First-principles data

## MgS2C2O6F6 in R-3
rVV10 results
Hill shear modulus: 12.22 GPa
polycrystalline Young's modulus (Hill): 29.12 GPa
C11: 36.45 GPa
C12: -0.47 GPa
C13: 8.42 GPa

## (100) TiMo6 surface in Fmmm, 7.8 Å thick layer
GAM results
N(E) within ~0.2 eV of E_F: 1.021 states/eV per atom

## CePtSi in I41md
GAM results
theoretical band gap: 0.00 eV
measured: band gap = 0 eV (a metal, no gap)

## YFeC in P42/mmc, La-on-Y substitution, substituted fraction x = 1/8
DFT-HSE06 results
N(E) within ~0.4 eV of E_F: 0.290 states/eV per atom
spin polarisation in the vicinity of the Fermi level: 8.85 %
total magnetic moment per cell: 21.72 Bohr magnetons
max. atomic spin moment m_s: 2.700 Bohr magnetons

## BeZn2SSe2 in Imm2, (100) surface, 5.7 Å film
sX-LDA results
theoretical band gap: 2.56 eV

## TiTaWRu in P4mm
optB86b-vdW results
N(E) within ~0.4 eV of E_F: 0.584 states/eV per atom

## ScAsTe in P4/nmm, Si-on-As substitution, substituted fraction x = 1/8
DFT-r2SCAN results
remark: doubtful
energy of substitution: 0.73 eV

## La2Sc4As2S in Cm
DFT-PBEsol results
enthalpy of formation: -1.06 eV per atom

## Nb2RhS6, neutral Rh monovacancy in a sheet, 45-atom simulation cell
DFT-r2SCAN results
out-of-plane distance between the outermost atoms: 3.686 Å
average outward displacement of the defect's nearest neighbors: 0.104 Å
max. displacement of host atoms: 0.261 Å

## thallium astatide in Fm-3m, neutral Tl on the At site, 32-atom simulation cell
DFT-r2SCAN results
remark: doubtful
max. atomic spin moment m_s: 0.566 Bohr magnetons

## (010) InAlSe2 surface in C2/c, 12.1 Å thick layer
r²SCAN+rVV10 results
electron affinity: 5.23 eV

## Fe3Ge in Pm-3m
HISS results
N(E) within ~0.4 eV of E_F: 0.265 states/eV per atom
spin polarisation in the vicinity of the Fermi level: -11.94 %
max. atomic spin moment m_s: 2.968 Bohr magnetons
measured: ordered moment = 2.2 μB (for Fe, magnetization and Mossbauer spectroscopy)

## HfV6P4 in P-6m2, neutral vanadium on the P site (9-fold site), vs. pure elements, 33 atoms/cell
DFT-PBEsol results
ΔE_f: 4.55 eV

## (001) Bi3GaO6 surface in P21/c, 8.1 Å thick layer
DFT-HSE06 results
theoretical smallest valence-to-conduction band gap at the same k-point: 3.609 eV

## Ga6P3As2Sb in Pm, neutral Ga monovacancy (site 1 of 6), 24-atom simulation cell
DFT-r2SCAN results
remark: doubtful
total magnetic moment per cell: 0.945 Bohr magnetons

## (110) Co3CuAl4 surface in P2/m, 11.5 Å thick layer
DFT-HSE06 results
theoretical band gap: 0.00 eV